First-principles data

Q: What does r2SCAN+rVV10 give for Al$_3$SbSe$_4$ [No. 12]?
A: The formation energy from the elements is -0.8 eV per atom.

Task: estimate the r2SCAN+U+rVV10 result for Br$_4$GaI$_2$Mo [No. 51].
Answer: formation energy from the elements -0.7 eV per atom

Experimentally, Cr(OH)3 (phase not stated) has a formation enthalpy of -254.3 kcal/mol (298 K, precipitated).
Q: What does r2SCAN+rVV10 give for Cr(OH)3 [P1]?
A: The formation energy from the elements is -1.6 eV per atom.

Q: What does DFT (PBE) give for B$_4$LaTa$_4$ [No. 71]?
A: The formation energy from the elements is -0.5 eV per atom.

Task: estimate the r2SCAN meta-GGA result for AuKTl$_2$ [No. 194].
Answer: formation energy from the elements -0.2 eV per atom

Task: estimate the r2SCAN+rVV10 result for pyrite IrTe$_2$.
Answer: formation energy from the elements -0.3 eV per atom

Q: What does r2SCAN+rVV10 give for AgHgSI [P212121]?
A: The formation energy from the elements is -0.2 eV per atom.

Q: What does r2SCAN meta-GGA give for KMg$_4$P$_3$ [No. 166]?
A: The formation energy from the elements is -0.8 eV per atom.

Task: estimate the r2SCAN meta-GGA result for B$_2$BeH$_2$O$_5$ [No. 5].
Answer: formation energy from the elements -2.1 eV per atom

Task: estimate the r2SCAN+U result for F$_3$Ni [No. 10].
Answer: formation energy from the elements -1.8 eV per atom

Q: What does r2SCAN+rVV10 give for Cs5I4Br [Imm2]?
A: The formation energy from the elements is -1.8 eV per atom.

Task: estimate the r2SCAN meta-GGA result for NaTl2LuF6 [Fm-3m].
Answer: formation energy from the elements -3.1 eV per atom

Task: estimate the r2SCAN meta-GGA result for BeGeLi$_2$O$_4$ [No. 82].
Answer: formation energy from the elements -2.4 eV per atom

Task: estimate the r2SCAN meta-GGA result for AgBiK [No. 194].
Answer: formation energy from the elements -0.2 eV per atom

When ScSb (Fm-3m) is measured, the formation enthalpy is -224 kJ/mol, or -1.161 eV/atom (298 K, direct synthesis calorimetry).
Q: What does DFT (PBE) give for ScSb [P63/mmc] (no spin)?
A: The formation energy from the elements is -0.9 eV per atom.

Q: What does DFT (PBE) give for Au$_2$Cr [No. 191]?
A: The formation energy from the elements is 0.1 eV per atom.